First-principles data

1. rock-salt ScAs(100) slab (Fm3̄m): r²SCAN surface energy 0.74 J/m2
2. trigonal TiVI₆ (titanium vanadium iodide) (P3̄1m), (112̄0)-oriented surface: r²SCAN surface energy 0.04 J/m2
3. Hf3Cu4Ga4 (Immm), neutral Hf vacancy: r²SCAN net magnetic moment of the vacancy supercell relative to the pristine supercell 0.00 μ_B
4. ScP (F-43m): r²SCAN mean atomic volume 26.0 Å³ per atom [expt.: ScP (Fm-3m): volume = 18.74 Å³/atom (diffraction)]
5. Rh4AlSi3 (R3), (10-11) surface: the study of adsorption in HSE06 (starting from r²SCAN's structures) HSE06 adsorption energy of H -0.11 eV
6. orthorhombic intermetallic Fe₅Ga₃Sn₂ (Cmcm): r²SCAN magnetic moment per atom 1.18 Bohr magnetons per atom
7. orthorhombic ordered TlSe₀.₅S₀.₅(133) slab (Fmmm): r²SCAN+rVV10 surface energy 0.40 J/m2
8. B20 NiSi (P2₁3), N interstitial: r²SCAN binding energy of an extra nitrogen atom to the host lattice -1.30 eV, relaxation volume of one N interstitial 12.9 Å³, change in total magnetic moment of the cell on adding one N atom 0.00 μ_B